Simulation summary

When CdZn4S2Se3 (space group Imm2) is calculated with TM, the hole mass (harmonic mean over directions) is 0.321 m_e.

When SrCuAs (space group I41md) is calculated with r2SCAN, the volume is 22.4 Å³/atom.

When Zn8In (space group I4/mmm) is calculated with r2SCAN, the density is 7.523 g/cm³, the mean distance to the nearest neighbour is 2.684 Å, the lattice constant a is 8.425 Å, the lattice constant c is 3.967 Å and the mean distance from the Zn site to its 12 nearest neighbours is 2.799 Å.

We ran LDA on MgBeSi2As4 (space group I-4) ((001)-plane biaxial strain: -1%) (remark: doubtful) and found that its mean electron effective mass is 0.39 m_e.

We ran PET-OMAD-S (machine-learned potential) on Ti3Ta2N4 (space group C2/m) (external pressure of 4 GPa) and found that its shear modulus (Hill average) is 133.8 GPa, its Young's modulus (Hill average) is 346.5 GPa, its Poisson's ratio (Hill average) is 0.294, its longitudinal speed of sound in a polycrystal is 6.796 km/s, its transverse speed of sound in a polycrystal is 3.668 km/s and its elastic Debye temperature is 558.1 K.

We ran r2SCAN on Sc2TiGe (space group Cmcm) and found that its volume is 19.4 Å³/atom.

When HfMnRhCo (space group F-43m) is calculated with WC, the formation energy is -0.41 eV/atom.

We ran HSE06 on half-Heusler TiPtGe (space group F-43m) ((110)-plane biaxial strain: +2.4%) and found that its calculated smallest direct gap is 2.318 eV, its hole mass (harmonic mean over directions) is 0.574 m_e, its energy relative to the unstrained cell is 17.71 meV/atom and its mean in-plane stress, positive in tension is 6.542 GPa.

We ran EV93 on MoMnAs (space group P4/nmm) (-1.5% uniaxial strain parallel to [100]) and found that its density of states within about 0.4 eV of the Fermi level is 0.656 states/eV per atom and its largest spin moment on one atom is 3.207 μB.

When alpha-GeSe (-1.5% uniaxial strain parallel to [010]) is calculated with GW (G0W0 from r2SCAN), the calculated band gap is 1.25 eV. As measured, unstrained GeSe (Pnma) has a band gap of 1.0 eV (single crystal, optical absorption).

We ran vdW-DF-C09 on BaAl4 (space group I4/mmm) ((001)-plane biaxial strain: +1.5%) (remark: without LO-TO splitting) and found that its highest zone-center phonon frequency is 344 cm-1.

We ran LDA on nickeline (NiAs) (space group P63/mmc) ((0001)-plane biaxial strain: +0.75%) and found that its lowest optical phonon at the zone centre (negative if imaginary) is 108.7 cm⁻¹.

We ran rev-vdW-DF2 on Mo3PtS7Te (space group Pm) (+1.2% uniaxial strain along [100]) and found that its density of states within about 0.4 eV of the Fermi level is 0.173 states/eV per atom, its energy relative to the unstrained cell is 1.201 meV/atom and its uniaxial stress, positive in tension is 1.673 GPa.

We ran r2SCAN+D3(BJ) on C7H5NS5 (space group P-1) and found that its calculated smallest direct gap is 1.316 eV.

We ran r2SCAN on PtPdNiSi3 (space group Pm) and found that its formation energy is -0.46 eV/atom.

When AsCl3 (space group R-3) (at 1.5 GPa) is calculated with HSE06+D3, the volume is 27.7 Å³/atom.

We ran PBEsol on Zr2AgNi3In2 (space group P-4m2) (+3% uniaxial deformation along [001], cell otherwise fixed) and found that its density of states within about 0.2 eV of the Fermi level is 0.683 states/eV per atom, its energy relative to the unstrained cell is 7.286 meV/atom and its uniaxial stress, positive in tension is 4.759 GPa.

We ran PBEsol on CrB-type ZrSi and found that its formation energy is -1.03 eV/atom. Experimentally, ZrSi (phase not stated) has a formation enthalpy of -147.8 kJ/mol.

We ran vdW-DF-cx on Ba2AuN (space group Cmcm) ((001)-plane biaxial strain: +1%) and found that its calculated band gap is 0.00 eV.

When RuSi2 (space group P4/mmm) is calculated with r2SCAN, the volume is 14.3 Å³/atom.

We ran MACE-MPA-0 (machine-learned potential) on TaNi3Si5 (space group Imm2) and found that its formation energy is -0.31 eV/atom.

We ran PET-OMat-S (machine-learned potential) on BaSrZn6In (space group P-3m1) (P-3m1 site ordering, fraction of unlike pairs = 0%) and found that its volume is 23.0 Å³/atom.

When MgHg2ZnTe4 (space group Pmm2) is calculated with r2SCAN, the formation energy is -0.49 eV/atom.

When TiTa2 (space group P63/mmc) is calculated with r2SCAN+rVV10, the density of states within about 0.4 eV of the Fermi level is 1.581 states/eV per atom.

When Ta2AuAl (space group I4/mmm) is calculated with RPA@r2SCAN, the formation energy is -0.24 eV/atom.

When V3Hf2Ta3C8 (space group P2/m) is calculated with PBEsol (remark: without LO-TO splitting), the highest zone-center phonon frequency is 731 cm-1.

We ran PBEsol on FePtPd2 (space group P3m1) (spins up-up-down-down) and found that its density of states within about 0.4 eV of the Fermi level is 1.123 states/eV per atom, its largest spin moment on one atom is 2.840 μB and its energy relative to the parallel start is 166.8 meV per Fe atom.

We ran r2SCAN on SnPb5SeTe5 (space group Pm) and found that its density is 7.678 g/cm³, its mean distance to the nearest neighbour is 3.104 Å, its lattice constant a is 7.921 Å, its lattice constant b is 4.561 Å, its lattice constant c is 11.21 Å and its β of the conventional cell is 90.33 °.

We ran r2SCAN on Co4In3Sn3 (space group P2/c) and found that its mean distance from the Co site to its 11 nearest neighbours is 2.749 Å.

We ran BEEF-vdW on Pt2Ni9Ge (space group P4/mmm) and found that its net magnetic moment is 0.34 μB/atom.

We ran PBEsol+SOC on MgLaNi2P2 (space group P-3m1) and found that its density of states within about 0.2 eV of the Fermi level is 0.477 states/eV per atom.

We ran PBEsol on K2CaH4 (space group I4/mmm) and found that its mean electron effective mass is 0.93 m_e.